DFT (r2SCAN) predicts that Mg1 Y3 (Pm3̄m, #221) has a density of states within about 0.2 eV of the Fermi level of 1.436 states/eV per atom, a mean Fermi velocity of 2.284 10⁵ m/s, a Drude plasma energy (mean over directions) of 2.924 eV and a resistivity times mean free path, ρλ (mean over directions) of 15.66 10⁻¹⁶ Ω m².

DFT (r2SCAN) predicts that Au2Ag8InSb (C2/m) (at 2.5 GPa) has a volume of 17.9 Å³ per atom.

DFT-PBEsol predicts that TiPdZn2 (F-43m) has a density of states within about 0.2 eV of the Fermi level of 0.492 states/eV per atom, a mean Fermi velocity of 3.109 10⁵ m/s, a shear modulus (Hill average) of 36.49 GPa, a Young's modulus (Hill average) of 101.1 GPa, an elastic constant C11 of 156.9 GPa and an elastic constant C12 of 141.1 GPa.

TASK predicts that Cu2HgSiS4 (I-42m) has a hole mass (harmonic mean over directions) of 0.663 m_e.

PET-OMAD-S (machine-learned potential) gives Br6 Ca1 Cs1 Sb1 (P312, #149) an elastic constant C44 of 4.57 GPa, a Poisson's ratio (Hill average) of 0.355, a longitudinal speed of sound in a polycrystal of 2.184 km/s, a transverse speed of sound in a polycrystal of 1.036 km/s and an elastic Debye temperature of 100.4 K.

DFT-PBEsol gives Al1 Be1 In1 Se4 (I4̄, #82) a long-wavelength refractive index (mean over directions) of 2.681.

DFT (r2SCAN) gives Cu3Au-type Mn₃Pt (uniaxial [110] strain of -1.2%) a density of 9.791 g/cm³, a mean distance to the nearest neighbour of 2.748 Å, a shortest distance from Mn to its first shell of neighbours of 2.748 Å, a longest distance from Mn to its first shell of neighbours of 2.802 Å and a mean transverse strain of 0.763 %.

rev-vdW-DF2 gives N2 Nb1 V1 (Pmm2, #25) (superlattice, 1/1 stacking) a volume of 9.8 Å³ per atom.

hybrid DFT (HSE06) gives CuAu-I-type MnPd (+3% [001] uniaxial strain, lateral dimensions fixed) a net magnetic moment of 0.00 μB per atom.

vdW-DF-C09 predicts that B1 Ca1 Cu3 (P6̄m2, #187) has a volume of 13.8 Å³ per atom.

SG4 gives C2 Cu1 K1 (P4/mmm, #123) a bulk modulus of 34 GPa.

DFT (r2SCAN) predicts that Cd1 O3 Sr2 (Imm2, #44) (+2.4% isotropic strain within the (001) plane) has a lowest optical phonon at the zone centre (negative if imaginary) of -26.38 cm⁻¹.

vdW-DF-cx predicts that CoNiCuSn2 (P3m1) (+1% biaxial strain in the (11-20) plane) has a volume of 16.0 Å³ per atom.

PET-OMat-S (machine-learned potential) predicts that Al3 Fe1 Mn1 Zn1 (I4/mmm, #139) (remark: doubtful: it relaxed to a cell whose proportions differ from the given one's by over 8%; without LO-TO splitting) has a highest zone-center phonon frequency of 369 cm⁻¹.

DFT-PBEsol predicts that Li3 O4 P1 (P4̄3m, #215) has a formation energy of -2.32 eV per atom. Experiment gives Li3 O4 P1 (Pmn21) a formation enthalpy of -2096 kJ/mol, or -2.715 eV/atom (powder, 298.15 K, evaluated thermochemical data).

rVV10 gives Bi3 S3 Sc1 Te3 (Pm, #6) a theoretical band gap of 0.89 eV.

PET-OMat-S (machine-learned potential) predicts that As1 Ga1 Ni6 (P4/mmm, #123) has a lowest optical phonon at the zone centre (negative if imaginary) of 122.6 cm⁻¹.

PET-OMAD-S (machine-learned potential) predicts that ordered InP₀.₂₅As₀.₅Sb₀.₂₅ (R3m, #160) has a bulk modulus of 52 GPa.

DFT (r2SCAN) predicts that ordered Ge₀.₂Si₀.₈C (R3m, #160) (with the lattice vectors of SnSi₄C₅) has a mean distance to the nearest neighbour of 1.937 Å and a mean distance from the Ge site to its 4 nearest neighbours of 1.991 Å.

PBEsol+SOC predicts that As4 Ba2 Co1 Ir3 (C222, #21) has a density of states within about 0.4 eV of the Fermi level of 0.608 states/eV per atom, a largest spin moment on one atom of 0.556 μB and a largest orbital moment on one atom, in size of 0.031 μB.

DFT (LDA) predicts that Bi1 Hg1 In1 Se1 (R3m, #160) has a volume of 32.2 Å³ per atom.

DFT-PBEsol gives ordered Ba₀.₈Sr₀.₂O (I4/m, #87) (strained +1.12% in shear between [110] and [001]) a theoretical smallest direct gap of 1.984 eV.

DFT-PBEsol gives Ga2 S2 Se2 Sr1 (Cccm, #66) a lowest optical phonon at the zone centre (negative if imaginary) of 51.23 cm⁻¹, a mean electronic relative permittivity of 6.113 and a long-wavelength refractive index (mean over directions) of 2.472.

r2SCAN0 predicts that Al6 As1 P2 Sb3 (P3m1, #156) has a theoretical smallest direct gap of 1.984 eV.

DFT-PBEsol predicts that Rh5 Ta3 (Amm2, #38) (remark: doubtful: the average over energy may be far from the value at the Fermi level itself, and can even change the other way) has a density of states within about 0.2 eV of the Fermi level of 0.809 states/eV per atom.

DFT-PBEsol predicts that Ti1 W3 (Ama2, #40) has a volume of 15.8 Å³ per atom.

PET-OMat-S (machine-learned potential) predicts that Ga4Al3N7 (R3m) has a volume of 9.2 Å³ per atom.

hybrid DFT (HSE06) gives SrCu2O4 (Pmna) a theoretical smallest direct gap of 2.434 eV.

hybrid DFT (HSE06) gives Cd4SSeTe2 (Cm) a volume of 31.1 Å³ per atom.

hybrid DFT (HSE06) gives ordered Zr₀.₅Ti₂.₅WZn₂ (I4/mmm, #139) a theoretical band gap of 0.00 eV.

DFT (r2SCAN) gives As1 P1 Sr2 Zn1 (Cmc2₁, #36) a volume of 26.3 Å³ per atom.

DFT-PBEsol predicts that Ag1 As1 Cd1 S4 (I4̄, #82) (remark: doubtful) has a static dielectric constant of 11.5.